compound, symmetry, system, theory, remark, result, expt.
CaZn2As2, P-3m1, -2% biaxial strain in the (0001) plane, PET-OMAD-S (machine-learned potential), -, elastic strain energy 7.437 meV/atom; ⟨σ_∥⟩ (tension positive) -3.023 GPa, -
cubic YTaAl₄, No. 216, -, optB88-vdW, doubtful: it includes the strain energy of another functional's geometry, formation energy per atom -0.32 eV per atom, -
hexagonal PtCu₅, No. 189, -, r²SCAN, -, mass per unit volume 11.61 g/cm³; mean distance to the closest neighbouring atom 2.573 angstrom; unit-cell parameter a 4.478 angstrom; c-axis length 4.223 angstrom; average Cu-site bond length (12 nearest neighbors) 2.584 angstrom, -
monoclinic AlSiTe₃, No. 12, "(001)-plane biaxial strain: +1.5%, cell clamped out of plane", r²SCAN+rVV10, without LO-TO splitting, highest phonon wavenumber at q = 0 (without LO–TO splitting) 500 cm⁻¹, -
orthorhombic Mg₅TiSn₂, No. 21, -, HSE06, -, computed energy band gap 0.00 eV, -
tetragonal Zr₃MoRu₂, No. 123, -, r²SCAN, -, mass per unit volume 8.932 g/cm³; mean distance to the closest neighbouring atom 2.837 angstrom; unit-cell parameter a 3.270 angstrom; c-axis length 9.939 angstrom; average Zr-site bond length (8 nearest neighbors) 2.845 angstrom, -
monoclinic MgAg₂SnSSe₃, No. 8, -, HSE06, -, formation energy per atom -0.61 eV per atom, -
tetragonal Nb₄Rh, No. 87, -, HSE06, -, lowest zone-center optical phonon frequency (negative if imaginary) 129.7 cm⁻¹, -
Mg2Cd2SSe2Te, Amm2, -, PET-OMat-S (machine-learned potential), -, compression modulus 43 GPa, -
tetragonal CuZnHgBTe₄, No. 82, -, MACE-MPA-0 (machine-learned potential), -, lowest zone-center optical phonon frequency (negative if imaginary) 35.83 cm⁻¹, -
orthorhombic Mo₃B₄, No. 71, -, SevenNet-l3i5 (machine-learned potential), -, lowest zone-center optical phonon frequency (negative if imaginary) 73.67 cm⁻¹, -
tetragonal NbSn₂, No. 140, -, r²SCAN, doubtful, ρλ along the c-axis 12.03 10⁻¹⁶ Ω m², -
Pb4Zr3O10, I4/mmm, on the lattice of Ba4Zr3O10, HSE06, without LO-TO splitting, highest phonon wavenumber at q = 0 (without LO–TO splitting) 658 cm⁻¹, -
tetragonal YHfNi, No. 129, -, PBEsol, -, computed energy band gap 0.00 eV, -
rhombohedral Ga₇P₂As₄Sb, No. 160, -, HISS, -, computed smallest direct gap 0.856 eV, -
trigonal RbMoTeO₆, No. 149, [0001] axis strained uniaxially by +1%, PBEsol, -, average DOS within approximately ±0.2 eV of the Fermi level 0.194 states/eV per atom; elastic strain energy 0.169 meV/atom; uniaxial normal stress (compression negative) 0.299 GPa, -
NiAs-type niobium monosulfide, -, "uniaxially strained by +2% along [11̄00], zero transverse strain", r²SCAN, -, mean distance to the closest neighbouring atom 2.537 angstrom; shortest bond length from S to its first coordination sphere 2.537 angstrom; maximum first-shell bond length around sulfur 2.542 angstrom, -
rhombohedral Ag₂MgHgF₆, No. 148, -, PBEsol, -, compression modulus 66 GPa, -
rhombohedral Co₂NiCu₃Sn₆, No. 148, 12 GPa, r²SCAN, -, volume change -8.432 %, -
V2Ru3Ir3, P-6m2, -, HSE06, -, average DOS within approximately ±0.2 eV of the Fermi level 0.795 states/eV per atom, -
tetragonal Ti₃WAu₂, No. 123, -, PBEsol, without LO-TO splitting, highest phonon wavenumber at q = 0 (without LO–TO splitting) 270 cm⁻¹, -
Ti3RuAg4, P4/mmm, on the lattice of Ti3RuPd4, AM05, -, average DOS within approximately ±0.2 eV of the Fermi level 0.766 states/eV per atom; spin polarization near the Fermi level -1.08 %; max. atomic spin moment m_s 0.380 μ_B, -
monoclinic Y₂Ag₂TeSe₃, No. 8, -, PET-MAD-S 1.6 (machine-learned potential), -, v_t (polycrystal) 2.022 km s⁻¹; Debye characteristic temperature from elastic data 227.4 K, -
zinc-blende magnesium sulfide, -, -, LDA, -, volume 22.4 Å³ per atom, MgS (Fm-3m): volume = 17.61 Å³/atom (diffraction)